MS-PBEl run on cubic AlCoIrTi in F-43m, at 4 GPa finished: volume = 13.2 Å3/atom
DFT (r2SCAN) run on Ga3BP4 in R3m, at 20 GPa finished: volume = 15.6 Å3/atom
DFT (r2SCAN) run on tetragonal GaPdBaSi2 in I4mm finished: volume = 20.7 Å3/atom
MS-B86bl run on rock-salt CdS in Fm-3m, under uniaxial strain of +0.5% in the [111] direction finished: volume = 20.7 Å3/atom; vs observed: unstrained CdS (F-43m): volume = 24.81 Å³/atom (diffraction)
SCAN run on TiMoCAs in P-6m2 finished: volume = 13.0 Å3/atom
HSEsol run on orthorhombic CdZnTe2 in Pmc21 finished: volume = 30.8 Å3/atom
DFT (PBEsol) run on trigonal Ca2SrF6 in P-31m finished: volume = 16.6 Å3/atom
MACE-MPA-0 (machine-learned potential) run on GeS2 in I-42d, +2.4% biaxial strain in the (110) plane finished: volume = 25.9 Å3/atom; vs observed: unstrained GeS2 (I-42d): volume = 22.88 Å³/atom (diffraction)
DFT (r2SCAN) run on monoclinic InCdTlI2Br4 in C2 finished: volume = 37.3 Å3/atom
PET-OMAD-S+D3(BJ) (machine-learned potential) run on tetragonal Cd4MgS5 in I-4 finished: volume = 23.6 Å3/atom
hybrid DFT (HSE06) run on orthorhombic AlGa3PAs3 in Amm2 finished: volume = 22.3 Å3/atom
HSE12 run on monoclinic BiYNa2O4 in P2/m finished: volume = 14.4 Å3/atom
PET-OMat-S (machine-learned potential) run on HfCuGe in P63/mmc finished: volume = 16.2 Å3/atom
r²SCAN+D3(BJ) run on Ba2CuZn in R3m, at 3 GPa finished: volume = 29.9 Å3/atom
DFT-LDA run on Sn2PtS3Se3 in Cm, -1% biaxial strain in the (001) plane (remark: doubtful: it relaxed to a cell whose proportions differ from the given one's by over 8%) finished: volume = 21.2 Å3/atom
r²SCAN-L run on KSrRhF6 in P312 finished: volume = 16.6 Å3/atom
DFT (r2SCAN) run on tetragonal Ni4Ta in I4/m finished: volume = 11.7 Å3/atom
HSEsol run on tetragonal Al2Ru in I4/mmm finished: volume = 13.4 Å3/atom
rev-vdW-DF2 run on rhombohedral InTe in R3m, (0001)-plane biaxial strain: -1.5% finished: volume = 35.4 Å3/atom; vs observed: unstrained InTe (Fm-3m): volume = 29.22 Å³/atom (diffraction)
MACE-MPA-0 (machine-learned potential) run on orthorhombic Pt8MoCrV2 in Fmmm (remark: not the ground state) finished: volume = 14.9 Å3/atom
PET-MAD-S 1.6 (machine-learned potential) run on trigonal Nb2Ta2CN in P3m1 finished: volume = 13.8 Å3/atom
DFT-LDA run on 2H-VTe2 (remark: doubtful) finished: volume = 23.1 Å3/atom; vs observed: VTe2 (C2/m): volume = 24.47 Å³/atom (diffraction)
DFT (r2SCAN) run on rhombohedral Ga5InBP7 in R3m finished: volume = 19.8 Å3/atom
SevenNet-0+D3(BJ) (machine-learned potential) run on yavapaiite-type HfBaP2O8 finished: volume = 14.9 Å3/atom
PET-MAD-S 1.6+D3(BJ) (machine-learned potential) run on trigonal RuHfBr6 in P-31m finished: volume = 28.5 Å3/atom
DFT (PBEsol) run on cubic W5Nb3 in Im-3m finished: volume = 16.3 Å3/atom
DFT (r2SCAN) run on Rb2VF4 in I4/mmm, -0.5% biaxial strain in the (001) plane finished: volume = 17.0 Å3/atom
DFT (PBEsol) run on TlHfS2Cl in P21/m, +1.5% uniaxial strain along [010] finished: volume = 25.7 Å3/atom
r²SCAN+SOC run on Hf3TiTa4Ge4 in I4mm finished: volume = 17.9 Å3/atom
DFT (r2SCAN) run on tetragonal Ag2LaGeSi in I4mm, (001)-plane biaxial strain: +2.4% finished: volume = 20.9 Å3/atom
DFT (r2SCAN) run on HfNbP in P-62m finished: volume = 16.7 Å3/atom
DFT (PBEsol) run on KRbMg2As2 in P4mm finished: volume = 27.4 Å3/atom